Simulation summary

## zinc blende aluminium phosphide, +1% biaxial strain in the (001) plane
PET-OMat-S (machine-learned potential) results
energy difference ΔE with respect to the unstrained lattice: 1.591 meV atom⁻¹
mean in-plane stress σ∥ (positive = tensile): 1.223 GPa

## rock-salt SrO (space group Fm-3m)
LDA results
atomic volume: 16.3 Å^3/atom
measured: volume = 17.18 Å³/atom (diffraction)

## TaSiB2 (space group R-3m), on the lattice of TaSiC2
PBEsol results
(ρλ)_ab: 6.105 10⁻¹⁶ Ω m²
(ρλ)_c: 6.990 10⁻¹⁶ Ω m²

## monoclinic zirconium oxide, at 3 GPa
PBEsol results
longest center-to-vertex distance in the O coordination polyhedron: 2.221 Å
relative volume variation: -1.937 %

## L21 GaNi2Nb
r2SCAN results
electronic density of states near the Fermi level (within about 0.2 eV): 0.556 states/eV per atom
avg. Fermi velocity vF: 3.599 10⁵ m/s

## rock salt strontium monoselenide (space group Fm-3m)
PBEsol results
bulk elastic modulus: 47 GPa
measured: bulk modulus = 46.7 GPa (298 K, isothermal)

## VZrC2 (space group P4/mmm)
PBEsol results
atomic volume: 10.8 Å^3/atom

## Ca3GeAs (space group Pm-3m)
PET-OMat-S (machine-learned potential) results
lowest zone-center optical phonon frequency (negative if imaginary): -39.84 cm-1

## Rb2SiF6 (rubidium fluosilicate) (space group Fm-3m), on the lattice of K2SiF6
GW (G0W0@PBE) results
calculated direct band gap: 12.20 eV

## rutile GeO2 (space group P42/mnm), at 3 GPa
GW (G0W0@PBE) results
calculated direct band gap: 3.823 eV
measured: GeO2 (rutile, P42/mnm) at ambient pressure: band gap = 4.6 eV

## Zn2MgO3 (space group I-4m2), +1.5% uniaxial strain along [001]
PET-MAD-S 1.6 (machine-learned potential) results
atomic volume: 11.8 Å^3/atom

## cooperite (platinum monosulfide), +1.5% uniaxial strain along [001]
GW (G0W0@PBE) results
calculated direct band gap: 1.114 eV
measured: unstrained PtS (P42/mmc): optical gap = 0.8 eV (298 K)

## 2H-tin(IV) sulfide, +0.75% biaxial strain in the (0001) plane
r2SCAN+rVV10 results
hole effective mass (harmonic mean over directions): 0.580 m_0
energy difference ΔE with respect to the unstrained lattice: 1.295 meV atom⁻¹
mean in-plane stress σ∥ (positive = tensile): 1.197 GPa

## rock-salt CaO (space group Fm-3m), -1.6% uniaxial strain along [111]
PBEsol results
remark: without LO-TO splitting
highest-frequency Γ mode without LO–TO splitting: 283 cm-1
measured: unstrained CaO (Fm-3m): highest zone-centre phonon = 311 cm⁻¹

## cubic Na3Sb (space group Fm-3m)
PBEsol results
polycrystalline Poisson's ratio ν (Hill average): 0.279

## B2 AuLu
PBEsol results
remark: doubtful
room-temperature resistivity: 18.6 uOhm cm